First-principles data

When tetragonal FeSi$_{5}$ in I4/mcm, No. 140 is calculated with DFT (r2SCAN), the mass density is 4.204 g/cm³, the mean NN distance is 2.360 Å, the length of lattice vector a is 5.816 Å, the lattice parameter c is 9.170 Å and the average distance from the Si site to its first coordination shell is 2.540 Å. We ran DFT (r2SCAN) on monoclinic Ag$_{2}$MgSiTeSe$_{3}$ in Cc, No. 9 and found that its mass density is 4.888 g/cm³, its mean NN distance is 2.459 Å, its length of lattice vector a is 11.49 Å, its b is 8.467 Å, its lattice parameter c is 8.836 Å and its angle between the a and c axes of the conventional cell is 90.26 °. When monoclinic Zr$_{2}$BiNaO$_{6}$ in C2/m, No. 12 is calculated with hybrid DFT (HSE06), the mass density is 5.054 g/cm³, the mean NN distance is 2.052 Å, the length of lattice vector a is 11.21 Å, the b is 5.741 Å, the lattice parameter c is 5.663 Å and the angle between the a and c axes of the conventional cell is 113.1 °. We ran DFT (r2SCAN) on orthorhombic AlTlPAs in Pmm2, No. 25 and found that its mass density is 5.596 g/cm³, its mean NN distance is 2.498 Å, its length of lattice vector a is 4.116 Å, its b is 4.135 Å, its lattice parameter c is 11.76 Å and its average nearest-neighbor distance at the 4-coordinate Tl site is 2.612 Å. When orthorhombic GaInLi$_{2}$Se$_{2}$Te$_{2}$ in Fmm2, No. 42 is calculated with hybrid DFT (HSE06), the mass density is 4.577 g/cm³ and the mean NN distance is 2.538 Å. We ran DFT (PBEsol) on DyIrAl2 in Cmcm, no. 63 (remark: not the ground state) and found that its mass density is 9.161 g/cm³, its mean NN distance is 2.613 Å, its length of lattice vector a is 4.150 Å, its b is 9.935 Å, its lattice parameter c is 7.186 Å and its average nearest-neighbor distance at the 9-coordinate Ir site is 2.690 Å. We ran r²SCAN+D3(BJ) on SbTeSe4 in C2/c and found that its mass density is 5.829 g/cm³, its mean NN distance is 2.791 Å, its length of lattice vector a is 13.43 Å, its b is 7.774 Å, its lattice parameter c is 12.54 Å and its angle between the a and c axes of the conventional cell is 100.4 °. When trigonal Pb$_{2}$I$_{3}$Br in P$\bar{3}$m1, No. 164 is calculated with hybrid DFT (HSE06), the mass density is 6.590 g/cm³, the mean NN distance is 3.367 Å, the length of lattice vector a is 5.644 Å, the lattice parameter c is 7.991 Å and the average nearest-neighbor distance at the 11-coordinate Pb site is 3.686 Å. We ran DFT (r2SCAN) on cubic In$_{3}$S$_{4}$ in Fd$\bar{3}$m, No. 227 (ε$_{biax}$ = +1% in the (001) plane) and found that its mass density is 4.625 g/cm³, its mean NN distance is 2.590 Å, its shortest S nearest-neighbour distance is 2.562 Å, its d$_{max}$ from S to its first coordination shell is 2.686 Å and its perpendicular strain ε$_{⊥}$ along the (001) normal is -1.422 %. We ran DFT (r2SCAN) on TiNb2Si2C5 in P3m1 and found that its mass density is 4.678 g/cm³, its mean NN distance is 1.965 Å, its length of lattice vector a is 3.249 Å, its lattice parameter c is 13.59 Å and its average nearest-neighbor distance at the 4-coordinate Ti site is 2.015 Å. We ran DFT (PBEsol) on orthorhombic CdNi$_{3}$ in Pmm2, No. 25 (remark: doubtful) and found that its mass density is 9.569 g/cm³. When tetragonal Cd$_{4}$Se$_{3}$Te in P4/mmm, No. 123 is calculated with rev-vdW-DF2, the mass density is 6.904 g/cm³, the mean NN distance is 2.835 Å, the length of lattice vector a is 4.105 Å, the lattice parameter c is 11.62 Å and the average nearest-neighbor distance at the 3-coordinate Cd site is 2.873 Å. When Y2AuZn3 in P4mm is calculated with DFT (PBEsol), the mass density is 8.165 g/cm³, the mean NN distance is 2.803 Å, the length of lattice vector a is 3.315 Å, the lattice parameter c is 10.56 Å and the average nearest-neighbor distance at the 10-coordinate Zn site is 2.971 Å. When HfNbIr6 in Fm-3m is calculated with DFT (r2SCAN), the mass density is 19.61 g/cm³, the mean NN distance is 2.773 Å, the length of lattice vector a is 7.844 Å and the average nearest-neighbor distance at the 12-coordinate Nb site is 2.773 Å. We ran hybrid DFT (HSE06) on orthorhombic V$_{2}$MgS$_{4}$ in Pnnm, No. 58 and found that its mass density is 3.744 g/cm³, its mean NN distance is 2.357 Å, its length of lattice vector a is 5.509 Å, its b is 12.71 Å, its lattice parameter c is 3.224 Å and its average nearest-neighbor distance at the 6-coordinate V site is 2.349 Å. We ran DFT (r2SCAN) on trigonal Bi$_{2}$CoO$_{6}$ in P$\bar{3}$1m, No. 162 and found that its mass density is 8.398 g/cm³, its mean NN distance is 2.118 Å, its length of lattice vector a is 5.465 Å, its lattice parameter c is 4.380 Å and its average nearest-neighbor distance at the 6-coordinate Bi site is 2.137 Å. We ran DFT (r2SCAN) on trigonal Mn$_{5}$MgTe$_{6}$ in P3m1, No. 156 and found that its mass density is 4.511 g/cm³, its mean NN distance is 2.764 Å, its length of lattice vector a is 4.525 Å, its lattice parameter c is 22.10 Å and its average nearest-neighbor distance at the 4-coordinate Mn site is 2.764 Å. We ran DFT (r2SCAN) on rhombohedral Cr$_{3}$V$_{3}$Sb$_{2}$ in R32, No. 155 (remark: doubtful: a missing or small moment may come from starting with too little spin, or none) and found that its mass density is 8.189 g/cm³, its mean NN distance is 2.476 Å, its length of lattice vector a is 6.812 Å, its lattice parameter c is 8.360 Å and its average nearest-neighbor distance at the 14-coordinate Cr site is 2.803 Å. When cubic SnRu$_{8}$Hf$_{4}$Ge$_{3}$ in Pm$\bar{3}$m, No. 221 is calculated with DFT (r2SCAN), the mass density is 12.58 g/cm³, the mean NN distance is 2.694 Å, the length of lattice vector a is 6.260 Å and the average nearest-neighbor distance at the 8-coordinate Hf site is 2.711 Å. We ran DFT (r2SCAN) on Na4UO5 in I4/m and found that its mass density is 5.242 g/cm³, its mean NN distance is 2.175 Å, its length of lattice vector a is 7.488 Å, its lattice parameter c is 4.633 Å and its average nearest-neighbor distance at the 6-coordinate Na site is 2.427 Å. Experimentally, it has a = 7.549, c = 4.637 Å (300 K, powder X-ray diffraction). We ran DFT (r2SCAN) on tetragonal MoZr$_{2}$Ge$_{2}$ in P4/mbm, No. 127 and found that its mass density is 7.875 g/cm³, its mean NN distance is 2.625 Å, its length of lattice vector a is 6.829 Å, its lattice parameter c is 3.831 Å and its average nearest-neighbor distance at the 9-coordinate Ge site is 2.737 Å. When tetragonal PbSr$_{3}$S$_{4}$ in P4/mmm, No. 123 is calculated with DFT (PBEsol), the mass density is 4.692 g/cm³, the mean NN distance is 2.970 Å, the length of lattice vector a is 4.212 Å, the lattice parameter c is 11.94 Å and the average nearest-neighbor distance at the 6-coordinate Pb site is 2.979 Å. When monoclinic Cu$_{2}$NiTi in P2$_{1}$/m, No. 11 is calculated with DFT (r2SCAN), the mass density is 7.841 g/cm³, the mean NN distance is 2.461 Å, the length of lattice vector a is 5.101 Å, the b is 3.769 Å, the lattice parameter c is 5.546 Å and the angle between the a and c axes of the conventional cell is 111.8 °. We ran DFT (r2SCAN) on SrMgLi2Ga2 in P-3m1 and found that its mass density is 3.307 g/cm³, its mean NN distance is 2.824 Å, its length of lattice vector a is 4.564 Å, its lattice parameter c is 7.385 Å and its average nearest-neighbor distance at the 7-coordinate Li site is 2.761 Å. We ran DFT (r2SCAN) on Au2CuPbTe4 in I-42m, no. 121 and found that its mass density is 7.835 g/cm³, its mean NN distance is 2.643 Å, its length of lattice vector a is 6.307 Å, its lattice parameter c is 12.52 Å and its average nearest-neighbor distance at the 4-coordinate Pb site is 2.959 Å. When hexagonal VNbN$_{2}$ in P$\bar{6}$m2, No. 187 is calculated with DFT (r2SCAN), the mass density is 7.315 g/cm³ and the mean NN distance is 2.124 Å. When tetragonal NiFe$_{4}$Ti$_{5}$ in P4/mmm, No. 123 is calculated with DFT (r2SCAN), the mass density is 6.765 g/cm³, the mean NN distance is 2.546 Å, the length of lattice vector a is 2.947 Å, the lattice parameter c is 14.74 Å and the average nearest-neighbor distance at the 14-coordinate Ni site is 2.734 Å. We ran DFT (r2SCAN) on ScZn2Ga in Cmcm and found that its mass density is 6.163 g/cm³, its mean NN distance is 2.594 Å, its length of lattice vector a is 4.177 Å, its b is 9.808 Å, its lattice parameter c is 6.458 Å and its average nearest-neighbor distance at the 17-coordinate Sc site is 3.141 Å. We ran hybrid DFT (HSE06) on MgAg2GeS4 in I-42m and found that its mass density is 4.065 g/cm³, its mean NN distance is 2.341 Å, its length of lattice vector a is 5.528 Å, its lattice parameter c is 11.79 Å and its average nearest-neighbor distance at the 4-coordinate S site is 2.454 Å. When triclinic AuScLu$_{2}$O$_{6}$ in P$\bar{1}$, No. 2 is calculated with DFT (r2SCAN), the mass density is 9.149 g/cm³, the mean NN distance is 2.084 Å, the length of lattice vector a is 3.394 Å, the b is 5.401 Å, the lattice parameter c is 6.972 Å and the average nearest-neighbor distance at the 4-coordinate Au site is 2.003 Å. When rhombohedral Cd$_{2}$Hg$_{3}$Te$_{5}$ in R$\bar{3}$m, No. 166 is calculated with DFT (PBEsol), the mass density is 8.951 g/cm³, the mean NN distance is 2.996 Å, the length of lattice vector a is 4.236 Å, the lattice parameter c is 52.46 Å and the average nearest-neighbor distance at the 6-coordinate Cd site is 2.990 Å. When cubic PtCoAs in F$\bar{4}$3m, No. 216 is calculated with DFT (r2SCAN), the mass density is 11.93 g/cm³, the mean NN distance is 2.459 Å, the length of lattice vector a is 5.679 Å and the average nearest-neighbor distance at the 4-coordinate Pt site is 2.459 Å.